Simulation summary

| Crystal | Symmetry | System | Theory | Remark | Magnetic moment per atom [Bohr magnetons per atom] | lab value |
|---|---|---|---|---|---|---|
| Mn3Pt12Cu | No. 123 | - | DFT-LDA | - | 0.8 | - |
| Hf3VCo4 | P4/mmm | - | r2SCAN meta-GGA | - | 0.6 | - |
| La2CrIr3P4 | No. 115 | - | r2SCAN meta-GGA | - | 0.3 | - |
| GdF3 | No. 176 | - | WC | - | 1.8 | GdF3 (Pnma): saturation moment per atom 1.75 μB (powder, 2 K, VSM magnetometry) |
| BiCrO3 | No. 161 | - | PBEsol+SOC | not the ground state | 0.6 | BiCrO3 (C2/c): saturation moment per atom 0.01 μB (in a saturating field, approximate weak net moment of antiferromagnet, below 120 K) |
| Ni3Au4 | I4/mmm | +2.4% uniaxial strain along [100] | r2SCAN meta-GGA | - | 0.2 | - |
| Mn5Al6 | No. 71 | - | r2SCAN meta-GGA | - | 1.3 | - |
| Fe5PdNi6 | No. 71 | - | LDA (VWN) | - | 1.4 | - |
| zircon-type GdVO4 | - | uniaxial strain ε = -2.4% along [001] | r2SCAN meta-GGA | - | 1.2 | - |
| TiAg2Al | No. 123 | - | HSE06 hybrid DFT | - | 0.3 | - |
| MnPtTe | No. 160 | uniaxial strain ε = -1.5% along [1-100] | DFT (PBEsol) | - | 0.0 | - |
| Mn2FePtNi2 | No. 99 | - | DFT-LDA | - | 1.9 | - |
| PdNi5 | P-62m | on the lattice of MnNi5 | DFT (PBEsol) | - | 0.6 | - |
| Ba3Fe2CuO8 | Pmmm | - | optB88-vdW | - | 0.5 | - |
| KOsOCl4 | No. 12 | - | DFT-LDA | - | 0.0 | - |
| CrOCl | - | freestanding sheet | LAK | - | 1.0 | - |
| MgCu2Zn3O6 | No. 157 | - | BLYP | - | 0.0 | - |
| D023 MnPd3 | No. 139 | biaxially strained by -4.5% in the (001) plane | r2SCAN meta-GGA | - | 1.2 | - |
| NiCu5Al4 | No. 156 | - | r2SCAN meta-GGA | - | 0.1 | - |
| Fe6Pd5Ni | Immm | - | r2SCAN+rVV10 | - | 1.7 | - |
| SrFe2Se6 | No. 162 | 1 GPa | MS0 | - | 0.4 | - |
| Pd3Co2In2 | No. 12 | (100) plane strained biaxially by +3%, remaining dimensions unchanged | MVS | - | 0.6 | - |
| IrCo5Ag2 | No. 38 | uniaxial strain ε = -1% along [001] | HISS | - | 1.3 | - |
| Nb4V4Ru4Al3Ga | No. 215 | fixed Nb4Mn4Ru4Al3Ga cell | r2SCAN meta-GGA | - | 0.7 | - |